| Formula | Space group | System | Theory | Remark | Result | measured |
|---|---|---|---|---|---|---|
| Nb6ReAl | Pm-3 | - | r2SCAN meta-GGA | - | resistivity ρ at 300 K 40 μΩ cm | - |
| half-Heusler CuCdSb | - | - | PET-OMat-S (machine-learned potential) | - | V/N 22 Å³/atom | - |
| Cu2ZnCdV2O8 | C2/m | +1.5% biaxial strain in the (001) plane | r2SCAN meta-GGA | without LO-TO splitting | highest Γ-point phonon frequency 837 1/cm | - |
| La₂O₂Te | I4/mmm | +2.25% strain applied along the [110] axis | DD-RSH-CAM | - | calculated smallest valence-to-conduction band gap at the same k-point 3.176 eV | - |
| Al₂GaP₃ | Immm | - | HSE06 hybrid DFT | without LO-TO splitting | highest Γ-point phonon frequency 304 1/cm | - |
| HgNa₂Br₄ | Cmmm | - | r2SCAN meta-GGA | - | E_f -1.4 eV per atom | - |
| Ga₂Au₂MgSr | P-3m1 | - | PET-OMAD-S (machine-learned potential) | - | V/N 21 Å³/atom | - |
| Mo₆Nb₄TiZr | C2/m | - | PET-OMat-S (machine-learned potential) | without LO-TO splitting | highest Γ-point phonon frequency 245 1/cm | - |
| CdLiSb | F-43m | - | HSE06 hybrid DFT | - | calculated smallest valence-to-conduction band gap at the same k-point 1.031 eV | - |
| Hg₄Cd₂SeS₅ | Cm | - | Stillinger-Weber (force field) | - | V/N 25 Å³/atom | - |
| AlSc₃N₄ | I4/mmm | pressurized to 2.5 GPa | DFT (PBEsol) | - | V/N 10 Å³/atom | - |
| ZnAg2SiS4 | Pmn21 | - | r²SCAN+D3(BJ) | - | E_f -0.7 eV per atom | - |
| Rh₂RuScB | P4/mmm | - | DFT (PBEsol) | - | E_f -0.6 eV per atom | - |
| monoclinic HfO₂ | - | -2% biaxial strain parallel to (010) | DFT (PBEsol) | - | V/N 11 Å³/atom | unstrained HfO2 (P21/c): volume = 11.53 Å³/atom (diffraction) |
| ZnAuY₄ | P4/mmm | - | MACE-MPA-0 (machine-learned potential) | - | V/N 27 Å³/atom | - |
| CuAgHgI4 | I-4 | - | DFT (PBEsol) | - | harmonic average of the effective mass of holes over crystal directions 0.422 m_e; GH 7.84 GPa; aggregate Young's modulus Y (VRH) 20.30 GPa; maximum zone-centre phonon frequency ω_max of the modelled cell 153.3 1/cm; energy relative to the composition-weighted average of Ag₂HgI₄ and Cu₂HgI₄ in their I-42m forms -1.413 meV per atom; Hill-averaged Poisson ratio 0.295 | - |
| RhNb₂Ta₃ | P4/mmm | - | r2SCAN meta-GGA | - | resistivity ρ at 300 K 21 μΩ cm | - |
| VSn3O8 | Immm | - | r2SCAN meta-GGA | - | mass density 6.427 g/cc; average nearest-neighbor distance 1.984 Å; a-axis lattice constant 6.305 Å; length of lattice vector b 6.616 Å; cell parameter along the c axis 6.629 Å; average distance from Sn to its 6 nearest neighbors 2.057 Å | - |
| InCuScY | F-43m | - | DFT (PBEsol) | - | bulk modulus K 77 GPa | - |
| CdY₂Mg | P4mm | - | r2SCAN meta-GGA | - | mass density 4.813 g/cc; average nearest-neighbor distance 3.188 Å; a-axis lattice constant 3.459 Å; cell parameter along the c axis 9.072 Å; mean distance between the cadmium site and the 13 closest atoms 3.323 Å | - |
| CsClF | I4/mmm | - | r2SCAN meta-GGA | - | V/N 29 Å³/atom | - |
| Ti₄Zr₄SiGe₃ | I4mm | - | DFT-LDA | doubtful: it includes the strain energy of another functional's geometry | E_f -0.8 eV per atom | - |
| Cd₂BaC₃N₆ | C2/m | - | TPSS | doubtful: it includes the strain energy of another functional's geometry | energy relative to the composition-weighted average of CdCN₂ and BaCN₂ in their R-3m forms 14.15 meV per atom | - |
| magnetite (Fe3O4) | Fd-3m | at 10 GPa | AM05 | doubtful: the run may have ended in a false, metastable or unconverged electronic or spin state | magnetization M 1.6 μ_B/atom | Fe3O4 (Fd-3m) at ambient pressure: saturation moment per atom = 0.571 μB (0 K) |